First-principles data

At the PBEsol level, TiSi2 (P6422) shows a formation energy of -0.65 eV/atom. Measurements on TiSi2 (Fddd) find a formation enthalpy of -42.9 kcal/mol, or -0.62 eV/atom (298 K).
At the r2SCAN+rVV10 level, Cu1 K5 O2 Te1 (No. 123) (remark: doubtful: it includes the strain energy of another functional's geometry) shows a formation energy of -1.25 eV/atom.
At the RPA@PBEsol level, FeNiAl2 (P4/mmm) (remark: doubtful: it includes the strain energy of another functional's geometry) shows a formation energy of -0.45 eV/atom. As measured, AlFe0.5Ni0.5 (alloy, Pm-3m) has a formation enthalpy of -89 kJ/mol (high-temperature direct synthesis calorimetry).
At the PBEsol+D3 level, Br2 I1 K1 (No. 166) shows a formation energy of -1.39 eV/atom.
At the r²SCAN level, Co2 Ni1 Pt2 (No. 44) (remark: doubtful: it includes the strain energy of another functional's geometry) shows a formation energy of -0.05 eV/atom.
According to PET-OMat-S (machine-learned potential), Ga1 In2 N3 (No. 156) has a formation energy of -0.09 eV/atom.
According to TPSS, B3 Mn2 (No. 194) (remark: doubtful: it includes the strain energy of another functional's geometry) has a formation energy of -0.27 eV/atom.
At the LDA level, Cd2 Cu1 In1 S4 (No. 8) shows a formation energy of -0.60 eV/atom.
At the PET-OMAD-S (machine-learned potential) level, Hf1 Nb1 Sn2 Ta1 Zr1 (No. 39) shows a formation energy of -0.39 eV/atom.
At the PET-MAD-S 1.6 (machine-learned potential) level, Au6 Ga1 (No. 148) shows a formation energy of 0.00 eV/atom.
At the PBEsol level, Cl3 F1 Mg1 Tl2 (No. 71) shows a formation energy of -1.70 eV/atom.
According to PBEsol, As1 Au2 Cs1 (No. 63) has a formation energy of -0.28 eV/atom.
According to PBEsol, Au2 Pt1 Sc1 (No. 123) has a formation energy of -0.67 eV/atom.
According to PBEsol, Ga2 Ge1 Mg1 O6 (No. 146) has a formation energy of -2.10 eV/atom.
According to LDA, Au5 Fe1 Pt1 Rh1 (No. 25) (remark: doubtful: it includes the strain energy of another functional's geometry) has a formation energy of 0.16 eV/atom.
According to r²SCAN, InGa2Al2P5 (C222) has a formation energy of -0.57 eV/atom.
According to PBEsol, Cl2 Hg1 K1 N1 O3 (No. 194) has a formation energy of -0.92 eV/atom.
At the AM05 level, In1 P3 Ti4 (No. 194) (remark: doubtful: it includes the strain energy of another functional's geometry) shows a formation energy of -0.98 eV/atom.
According to r²SCAN, Cd2 Hg2 S1 Te3 (No. 156) has a formation energy of -0.37 eV/atom.
At the PET-OMat-S (machine-learned potential) level, Al2 C2 Mn1 Mo3 (No. 156) shows a formation energy of -0.20 eV/atom.
At the RPA@r2SCAN level, Ca2TiO4 (I4/mmm) shows a formation energy of -3.29 eV/atom.
According to optB88-vdW, Fe1 Mn1 Pd1 Pt1 (No. 44) (remark: doubtful: it includes the strain energy of another functional's geometry) has a formation energy of -0.10 eV/atom.
At the PET-OMat-S (machine-learned potential) level, Cu1 H3 K1 (No. 194) shows a formation energy of -0.03 eV/atom.
At the r2SCAN+rVV10 level, Re1 S4 W1 (No. 164) (remark: doubtful: it includes the strain energy of another functional's geometry) shows a formation energy of -0.68 eV/atom.